{"compound": "Ga13C2", "space_group": "R-3m", "system": "(0001) surface, 11.9 Å film", "method": "PBE+D3(BJ)", "calculated energy gap [eV]": 0.00}
{"compound": "MoRu(11-20) surface", "space_group": "P-6m2, hexagonal", "system": "d_slab = 4.1 Å", "method": "r²SCAN", "calculated energy gap [eV]": 0.00, "experiment": "bulk Mo0.5Ru0.5 (alloy): band gap 0 eV (a metal, no gap)"}
{"compound": "ordered Sn0.5Ge0.5O2", "space_group": "Pmn2_1, orthorhombic", "method": "GGA-PBE", "calculated energy gap [eV]": 0.72}
{"compound": "In2Al2PAs3", "space_group": "Cm", "system": "(010) surface, 8.2 Å film", "method": "PBE0@PBE", "calculated energy gap [eV]": 2.47}
{"compound": "cubic perovskite CsCdBr3", "space_group": "Pm-3m", "method": "LDA", "calculated energy gap [eV]": 0.58, "experiment": "CsCdBr3 (P63/mmc): optical gap 4.1 eV (experimental value quoted from earlier work)"}
{"compound": "GaBi", "system": "(110) film, t ≈ 11 Å, outermost Bi atoms replaced with Sb", "method": "r²SCAN", "remark": "doubtful: the gap is so narrow that the bands may be crossed or inverted", "calculated energy gap [eV]": 0.13}
{"compound": "HfTiO4", "space_group": "P21/m", "system": "(010) surface, 3.6 Å film", "method": "GGA-PBE", "remark": "doubtful: the cells may differ in a second way, such as a distortion that only some of them made, so their differences needn't come from the stated change", "calculated energy gap [eV]": 3.76, "experiment": "HfTiO4 (orthorhombic, Pbcn): optical gap 3.42 eV (film, annealed, indirect allowed transition, XPS Hf:Ti 0.38:0.62, optical absorption)"}
{"compound": "CuPt-type In0.5Ga0.5As(11-20) surface", "system": "d_slab = 4.2 Å", "method": "HSE", "calculated energy gap [eV]": 2.28, "experiment": "In0.5Ga0.5As (alloy): band gap 0.8 eV (polycrystal, 100 K, direct, n = 5e16 to 2.5e18 cm-3, photoconductivity)"}
{"compound": "Li2CP2", "space_group": "Fmmm, orthorhombic", "method": "GGA-PBE", "calculated energy gap [eV]": 0.97}
{"compound": "rutile VO2", "space_group": "P42/mnm", "system": "(001) surface, 5.7 Å film", "method": "RPBE", "calculated energy gap [eV]": 0.00, "experiment": "bulk VO2 (monoclinic, P21/c): band gap 0.7 eV (low-temperature semiconducting phase)"}
{"compound": "ordered In0.75Ga0.25P", "space_group": "P-43m, cubic", "method": "HSE", "calculated energy gap [eV]": 1.68, "experiment": "In0.75Ga0.25P (P63mc): band gap 1.6 eV (nanostructure, 10 K, photoluminescence assigned to band-to-band emission)"}
{"compound": "ordered Hf0.5Zr0.5SeTe", "space_group": "P2/m, monoclinic", "method": "PBE+D3(BJ)", "calculated energy gap [eV]": 0.00}